Computed values

Compound & Symmetry & System & Theory & Remark & Result & expt. \\
\hline
Bi$_{3}$Se$_{4}$ & R-3m, #166 & -3% biaxial strain parallel to (0001), zero out-of-plane strain & GFN1-xTB (tight binding) & doubtful: it relaxed to a cell whose proportions differ from the given one's by over 8% & strain energy per atom 25.78 meV atom⁻¹; average in-plane stress (tensile positive) -5.886 GPa & - \\
HNiSe$_{2}$ & Pmn2$_{1}$, #31 & - & HSE06 & - & calculated band gap 0.0 eV & - \\
P$_{4}$SO$_{6}$ & P2$_{1}$/c, #14 & under 3 GPa & r2SCAN+D3(BJ) & - & conduction-band effective mass 1.17 mₑ & - \\
MgLi$_{2}$I$_{4}$ & Cmmm, #65 & - & PBEsol+D3(BJ) & doubtful & hole effective mass m$_{h}$* harmonically averaged over directions 0.734 mₑ & - \\
FeHf$_{2}$N & P6$_{3}$/mmc, #194 & keeping the Hf$_{2}$GaN lattice & PBEsol+SOC & - & density of states within about 0.2 eV of the Fermi energy 0.607 states/eV per atom; largest on-site spin moment 1.640 Bohr magnetons; maximum absolute site-resolved orbital moment m$_{orb}$ 0.065 Bohr magnetons & - \\
AgCd2AlS4 & I-42m & - & r2SCAN & - & hole effective mass m$_{h}$* harmonically averaged over directions 1.328 mₑ; Hill shear modulus 18.91 GPa; E$_{Hill}$ 51.70 GPa; elastic stiffness coefficient c$_{11}$ 81.82 GPa; elastic stiffness coefficient c$_{12}$ 57.47 GPa & - \\
ZnLiKO$_{2}$ & C2/m, #12 & - & r2SCAN & - & unit cell dimension a 10.77 angstrom; cell length b 3.335 angstrom; unit-cell edge length c 8.205 angstrom; ρ$_{calc}$ 3.736 g/cm³; mean nearest-neighbour distance 2.117 angstrom; conventional-cell β 120.0 ° & - \\
paraelectric thiourea (CH$_{4}$N$_{2}$S) & - & - & rVV10 & - & volume per atom 11 Å^3/atom & volume 11.27 Å³/atom (diffraction) \\
alpha-CO & - & under 0.5 GPa & vdW-DF2 & - & volume per atom 19 Å^3/atom & - \\
Cu2GeP2 & I-42d & - & mBEEF & doubtful: it includes the strain energy of another functional's geometry & enthalpy of formation 0.0 eV per atom & - \\
Pt$_{3}$ZrSr$_{2}$Sb$_{4}$ & P-4m2, #115 & (001) biaxial strain, ε = -2.4% & r2SCAN & - & density of states within about 0.2 eV of the Fermi energy 0.441 states/eV per atom; average in-plane stress (tensile positive) -2.518 GPa & - \\
Ni7GaAs2 & I4/mmm & - & revTPSS & - & density of states within about 0.2 eV of the Fermi energy 0.459 states/eV per atom & - \\
LaAu2Li2 & I4/mmm & - & MACE-MPA-0 (machine-learned potential) & without LO-TO splitting & highest optical phonon frequency at Γ 339 cm-1 & - \\
Ti5Al2C3 & R-3m & - & OFR2 & - & density of states within about 0.2 eV of the Fermi energy 0.333 states/eV per atom & - \\
Mn$_{3}$O & P6$_{3}$22, #182 & - & r2SCAN & not the ground state & magnetization M 3.0 μ_B/atom & - \\
Sn3SiO8 & C222 & - & PBEsol & - & calculated E$_{g}$ (direct) 1.650 eV & - \\
double perovskite Cs2CuBiCl6 & Fm-3m & - & WC & - & volume per atom 28 Å^3/atom & - \\
Ta$_{5}$V$_{3}$ & P4/mmm, #123 & - & r2SCAN & - & volume per atom 16 Å^3/atom & - \\
Ir$_{2}$PtCuCo$_{2}$Si$_{6}$ & Pm, #6 & - & r2SCAN & - & calculated band gap 0.0 eV & - \\
IrRhSrGe$_{2}$ & I-4m2, #119 & - & LAK & - & density of states within about 0.2 eV of the Fermi energy 0.248 states/eV per atom & - \\
AgCoLa$_{2}$ & P2$_{1}$/m, #11 & uniaxial [010] strain of +0.75% & PBEsol+DMFT & - & largest lasting magnetic moment of any d shell in the paramagnetic regime 0.130 Bohr magnetons; maximum instantaneous local moment of a d shell 1.445 Bohr magnetons; quasiparticle mass enhancement factor m*/m$_{b}$ 1.136 & - \\
PtTlSbO$_{6}$ & P312, #149 & - & HSE06 & - & calculated E$_{g}$ (direct) 2.054 eV & - \\
Ge$_{2}$Te$_{3}$ & P-31m, #162 & uniaxial [0001] strain of +1.5% & rev-vdW-DF2 & - & density of states within about 0.2 eV of the Fermi energy 0.444 states/eV per atom; strain energy per atom 0.538 meV atom⁻¹; uniaxial stress (+ tensile, − compressive) 0.422 GPa & - \\
FeCoGa & I4mm & - & SevenNet-0 (machine-learned potential) & doubtful: it relaxed to a cell whose proportions differ from the given one's by over 8% & bulk modulus K 144 GPa & - \\